We ran rigid-ion Morse (force field) on h-BN-type magnesium oxide (wurtzite starting geometry) and found that its average volume per atom is 11.3 Å³/atom. In the lab, MgO (Fm-3m) shows a volume of 9.34 Å³/atom (diffraction). When a sheet of SnO is calculated with PBE+D3, the electron affinity is 2.83 eV.